- AlOI (Pmmn): rev-vdW-DF2 heat of formation -1.90 eV per atom
- K2AgSb (Cmcm): HSEsol average volume per atom 33.6 Å3/atom; vs observed: K2AgSb (C2221): volume = 33.97 Å³/atom (diffraction)
- NaVSb (Pmma): r2SCAN meta-GGA heat of formation -0.34 eV per atom
- TiHg (P4/mmm): DFT (PBE) incompressibility 104 GPa
- NH4FeS2 (C2/m), transition: Néel: PBE linear response, Monte Carlo Néel temperature from linear-response theory 232 K
- EuRhB (P4/nmm): r2SCAN meta-GGA maximum local moment m_max 6.94 Bohr magnetons, magnetization 0.00 T, abs((N_↑ − N_↓)/(N_↑ + N_↓)) at EF 0.0 %, magnetic energy difference ΔE = E_other − EFM (lowest-energy other order) -4 meV per magnetic atom
- KFe4O7 (P312): r2SCAN+U average volume per atom 13.1 Å3/atom
- Ti2B2C (P63/mmc): r2SCAN meta-GGA average volume per atom 9.2 Å3/atom
- Na2CdSiO4 (Pmn21): r2SCAN meta-GGA net magnetization 0.00 μB per atom
- VCoAs (Pnma): r2SCAN meta-GGA maximum local moment m_max 1.70 Bohr magnetons, magnetization 0.00 T
- SrIr2As2 (I4/mmm): r2SCAN meta-GGA heat of formation -0.70 eV per atom
- Li2Cu5S5 (P3m1), no spin: r2SCAN meta-GGA average volume per atom 15.9 Å3/atom
- RbKO (P-43m): DD-r2SCANH with spin-orbit coupling theoretical bandgap energy 4.31 eV
- Na2CdH4 (P21/m): r2SCAN meta-GGA D_calc 2.59 g/cm³, energy relative to competing phases 47 meV/atom, E_coh per atom 1.91 eV per atom
- CoTcO3 (R-3): r2SCAN meta-GGA net magnetization 0.00 μB per atom
- NdCuZnP2 (P2/m): DFT (PBE) heat of formation -0.77 eV per atom
- Cs3NiO3 (P21/m): r2SCAN meta-GGA average volume per atom 26.5 Å3/atom
- Cs2NiF6 (Fm-3m): r2SCAN meta-GGA heat of formation -2.50 eV per atom
- Ta2Ni3 (I4/mmm): r2SCAN meta-GGA maximum local moment m_max 0.45 Bohr magnetons, magnetization 0.18 T, abs((N_↑ − N_↓)/(N_↑ + N_↓)) at EF 4 %, magnetic energy difference ΔE = E_other − EFM (lowest-energy other order) 4.4 meV per magnetic atom
- BiVO3 (Cc): PBE+U heat of formation -1.97 eV per atom
- NdNiGa2 (Cmmm): DFT (PBE) G 48.2 GPa, modulus of elasticity 123 GPa
- Rb3CuCl5 (C2/c): r2SCAN meta-GGA D_calc 3.02 g/cm³, energy relative to competing phases 51 meV/atom, E_coh per atom 3.12 eV per atom
- KB2PO6 (Cc): HSE06 hybrid DFT theoretical bandgap energy 8.22 eV
- Cs2Co2O5 (R-3m): HSE06 hybrid DFT theoretical bandgap energy 3.02 eV